crystal  symmetry  case  expt.  method  remark  result
tetragonal ordered Ge<sub>0.25</sub>Si<sub>0.75</sub>  P-4m2  (100) plane strained biaxially by +2%  -  GGA-PBEsol  -  strain energy per atom 9.740 meV atom⁻¹; average in-plane stress (tensile positive) 3.710 GPa
orthorhombic NbW<sub>2</sub>Mo  Pmmm  (001) plane strained biaxially by -0.5%  -  PET-OMat-S (machine-learned potential)  -  strain energy per atom 1.029 meV atom⁻¹; average in-plane stress (tensile positive) -2.010 GPa
monoclinic Ta<sub>3</sub>Co<sub>8</sub>Al  C2/m  -  -  GGA-PBE  -  E<sub>form</sub> -0.3 eV per atom
orthorhombic AgCu<sub>2</sub>Sn  Pmmn  -  -  GGA-PBEsol  -  density of states within about 0.2 eV of the Fermi energy 0.258 states/eV per atom
trigonal Cd<sub>5</sub>ZnS<sub>6</sub>  P3m1  (0001) plane strained biaxially by +0.5%  -  CHGNet 0.3.0 (machine-learned potential)  -  strain energy per atom 0.210 meV atom⁻¹; average in-plane stress (tensile positive) 0.265 GPa
trigonal ordered Si<sub>0.5</sub>Ge<sub>0.25</sub>Sn<sub>0.25</sub>  P3m1  +2.4% (10-10) biaxial strain, out-of-plane dimension fixed  -  SCAN  -  density of states within about 0.2 eV of the Fermi energy 0.021 states/eV per atom
monoclinic ordered GeSe<sub>0.25</sub>Te<sub>0.75</sub>  C2/m  -  -  PET-MAD-S 1.6 (machine-learned potential)  -  Voigt–Reuss–Hill shear modulus 37.24 GPa; Hill-averaged Young's modulus 90.15 GPa; isotropic Poisson ratio (VRH) 0.210; longitudinal sound velocity v<sub>l</sub> (polycrystalline) 4.078 km/s; shear sound speed (polycrystalline) 2.470 km/s; Debye temperature from elastic constants 275.8 K
tetragonal CoNiSi<sub>4</sub>  P4/mmm  (001) plane strained biaxially by +3%  -  GFN1-xTB (tight binding)  -  volume 15 Å3/atom
trigonal SrGaGeH  P3m1  -  -  WC  -  calculated direct band gap 0.265 eV
Pb2SeTe  -  sheet  -  rev-vdW-DF2  -  IP 4.6 eV
zincblende cadmium sulfide  -  -  band gap 2.42 eV (sphalerite, 298 K)  r2SCAN+rVV10  -  calculated E<sub>gap</sub> 1.5 eV
rhombohedral ZrSiC<sub>2</sub>  R3m  (0001) plane strained biaxially by +1.5%  -  PET-OMat-S (machine-learned potential)  without LO-TO splitting  highest Γ-point phonon frequency 739 cm^-1
trigonal PbMgS<sub>2</sub>  P3m1  -  -  PET-OMat-S (machine-learned potential)  -  volume 29 Å3/atom
monoclinic Ga<sub>6</sub>AlN<sub>7</sub>  C2/m  (100) plane strained biaxially by -0.5%  -  r²SCAN  -  strain energy per atom 0.632 meV atom⁻¹; average in-plane stress (tensile positive) -2.229 GPa
monoclinic Ag<sub>2</sub>CoVO<sub>4</sub>  P2/c  -  -  PBE+U  -  volume 13 Å3/atom
monoclinic YAl<sub>2</sub>InN<sub>4</sub>  P2/m  -  -  GGA-PBEsol  -  crystallographic density D<sub>x</sub> 6.015 g/cm3; average nearest-neighbor distance 2.137 angstrom; unit-cell parameter a 5.343 angstrom; lattice constant b 3.145 angstrom; c-axis length 5.443 angstrom; lattice angle β of the conventional cell 108.7 degrees
hexagonal MoReSe<sub>4</sub>  P-6m2  -  -  DFT-LDA  doubtful: it includes the strain energy of another functional's geometry  E<sub>form</sub> -0.4 eV per atom
B1 niobium carbide  -  -  volume 11.16 Å³/atom (diffraction)  SCAN  -  volume 11 Å3/atom
hexagonal diamond silicon  P6<sub>3</sub>/mmc  -  Si (diamond, Fd-3m): hole mass 0.5 m_e (298 K)  DFT-LDA  -  direction-averaged hole mass m<sub>h</sub> (harmonic mean) 0.264 m_e
tetragonal ordered Cd<sub>0.5</sub>Zn<sub>0.5</sub>SnO<sub>2</sub>  P4mm  at a pressure of 6 GPa  -  DFT-LDA  -  calculated E<sub>gap</sub> 0.4 eV
BaTe3  P-421m  -  -  PET-OMat-S (machine-learned potential)  -  c<sub>44</sub> 21.02 GPa; isotropic Poisson ratio (VRH) 0.275; longitudinal sound velocity v<sub>l</sub> (polycrystalline) 2.913 km/s; shear sound speed (polycrystalline) 1.623 km/s; Debye temperature from elastic constants 163.3 K
fluorite-type cobalt disilicide  Fm-3m  +1% uniaxial deformation along [111]  -  DFT-LDA  -  frequency of the lowest Γ-point optical mode (negative values denote imaginary frequencies) 343.2 cm^-1
rhombohedral ordered Cr<sub>2</sub>S<sub>1.5</sub>Se<sub>1.5</sub>  R3  +1.6% uniaxial deformation along [0001]  -  SevenNet-l3i5 (machine-learned potential)  -  strain energy per atom 0.751 meV atom⁻¹; longitudinal stress in uniaxial tension (+) or compression (−) 0.824 GPa
NbTeSe  -  sheet  -  GGA-PBE  -  frequency of the lowest Γ-point optical mode (negative values denote imaginary frequencies) 102.4 cm^-1